{"compound": "Cr3Si-type Nb₃Sb", "method": "r²SCAN", "remark": "without LO-TO splitting", "top zone-centre optical mode [cm-1]": 243, "experimental value": "highest zone-centre phonon 264.6 cm⁻¹ (single crystal, 33 K, Raman scattering)"}
{"compound": "Sc₂MoAl₅", "space_group": "I4mm, #107", "method": "PET-OMat-S (machine-learned potential)", "formation energy [eV atom⁻¹]": -0.33}